Task: estimate the PBEsol result for rubidium lanthanum arsenide (RbLaAs) (space group Imm2, No. 44).
Answer: E_f -0.44 eV/atom

Task: estimate the PET-OMAD-S (machine-learned potential) result for Pb₃SSe₂ (space group C2/m, No. 12) (atomic ordering with C2/m symmetry).
Answer: E_f -0.53 eV/atom

Q: What does r2SCAN give for Mn₄CoPd₁₅ intermetallic (space group P4/mmm, No. 123) (remark: doubtful: it includes the strain energy of another functional's geometry)?
A: The E_f is -0.29 eV/atom.

Task: estimate the r2SCAN+D3(BJ) result for Zr2VS4Se2 (space group P3m1) (remark: doubtful: it includes the strain energy of another functional's geometry).
Answer: E_f -1.35 eV/atom

Q: What does MS-PBEl give for La2Cu6Ga (space group P-3m1) (remark: doubtful: it includes the strain energy of another functional's geometry)?
A: The E_f is -0.19 eV/atom.

Q: What does SevenNet-0 (machine-learned potential) give for Zr3TaSb2As2 (space group P-6m2)?
A: The E_f is -0.74 eV/atom.

Task: estimate the PBEsol result for SrAu₂GeS₂Se₂ (space group P2₁2₁2, No. 18) (ordered P21212 structure with 46% unlike-atom pairs) (remark: doubtful: it relaxed to a cell whose proportions differ from the given one's by over 8%).
Answer: E_f -0.66 eV/atom

Q: What does PET-MAD-S 1.6 (machine-learned potential) give for sodium hexafluoroaluminate (space group I4/mmm, No. 139)?
A: The E_f is -3.28 eV/atom.
In the lab, Na3AlF6 (P21/c) shows a formation enthalpy of -3.433 eV/atom (298 K, Kubaschewski's thermochemical tables).

Task: estimate the PBEsol+SOC result for ordered YAs₀.₁₂₅P₀.₃₇₅Sb₀.₅ (space group I4/mmm, No. 139).
Answer: E_f -1.34 eV/atom

Q: What does HSE06 give for FeCo₄Ni intermetallic (space group P6/mmm, No. 191) (remark: doubtful: it includes the strain energy of another functional's geometry)?
A: The E_f is -0.01 eV/atom.

Q: What does r2SCAN give for cesium copper mercury arsenide (Cs₄CuHgAs₂) (space group C2/m, No. 12)?
A: The E_f is -0.37 eV/atom.

Task: estimate the HSE06 result for LaCoRhPt₃ intermetallic (space group Imma, No. 74) (remark: not the ground state).
Answer: E_f -0.79 eV/atom